DFT results

| Crystal | Space group | Case | experiment | Method | Result |
|---|---|---|---|---|---|
| Ba4Mg3Cu | No. 123 | - | - | PET-OMAD-S (machine-learned potential) | ΔH_f 0.02 eV/atom |
| C26H26S2 | No. 2 | external pressure of 4 GPa | C26H26S2 (P-1) at ambient pressure: volume = 9.44 Å³/atom (120 K, diffraction) | r²SCAN+D3(BJ) | V/N 7.6 Å³ per atom |
| C9H11ClN2O | No. 2 | - | - | HSE06+D3 | theoretical band gap E_g 3.86 eV |
| TiVInC | No. 186 | - | - | HSE06 | density of states within about 0.2 eV of the Fermi energy 0.328 states/eV per atom; G_VRH 112.5 GPa; aggregate Young's modulus Y (VRH) 269.4 GPa; elastic stiffness coefficient c11 312.7 GPa; elastic stiffness coefficient c12 61.46 GPa; elastic stiffness coefficient c13 75.16 GPa |
| Pt5Ni2 | No. 139 | under uniaxial strain of +1% in the [110] direction | - | PBEsol | cell parameter a 2.749 angstrom; c-axis length 25.53 angstrom; mass per unit volume 18.82 g/cm3; mean nearest-neighbor separation 2.597 angstrom; minimum first-shell distance around Pt 2.570 angstrom; maximum first-shell bond length around platinum 3.111 angstrom |
| RbVBr3 | No. 194 | under uniaxial strain of +1.5% in the [1-100] direction | - | MACE-MPA-0 (machine-learned potential) | E_strained − E_unstrained 0.520 meV per atom; tension-positive uniaxial stress 0.331 GPa |
| TaRh3 | No. 194 | - | - | SevenNet-0 (machine-learned potential) | G_VRH 43.30 GPa; aggregate Young's modulus Y (VRH) 122.8 GPa; elastic stiffness coefficient c11 309.7 GPa; elastic stiffness coefficient c12 209.2 GPa; elastic stiffness coefficient c13 217.8 GPa; elastic stiffness coefficient c33 324.9 GPa |
| CuSnNS | R-3m | - | - | r2SCAN | ΔH_f 0.00 eV/atom |
| Nb3Au2 | I4/mmm | -1% biaxial strain in the (001) plane | - | r2SCAN | theoretical band gap E_g 0.00 eV |
| Sn2SeTe | Pmn21 | - | - | r²SCAN+rVV10 | maximum first-shell bond length around tin 2.968 angstrom |
| PdCr2Te4 | No. 12 | constrained to the PdTi2Te4 lattice | - | HSE06 | net magnetization 0.88 μ_B/atom |
| BaVO3 | No. 221 | under uniaxial strain of +1.5% in the [111] direction | - | PBEsol | density of states within about 0.2 eV of the Fermi energy 0.344 states/eV per atom; spin polarization near the Fermi level 11.97 %; E_strained − E_unstrained 2.517 meV per atom; tension-positive uniaxial stress 4.784 GPa |
| ZrCr6Ge6 | No. 191 | - | - | PBEsol | V/N 13.6 Å³ per atom |
| Ga3B5N7P | No. 156 | - | - | PBEsol | hole effective mass (harmonic mean over directions) 0.348 m₀ |
| Ti7CoCu8 | No. 25 | under uniaxial strain of -1.5% in the [001] direction | - | WC | density of states within about 0.4 eV of the Fermi energy 0.696 states/eV per atom |
| NaBaCdBi | No. 216 | - | - | PBEsol | isotropic Poisson ratio (VRH) 0.311; longitudinal sound velocity v_l (polycrystalline) 2.596 km/s; aggregate shear-wave velocity V_S 1.358 km/s; Debye characteristic temperature from elastic data 141.7 K |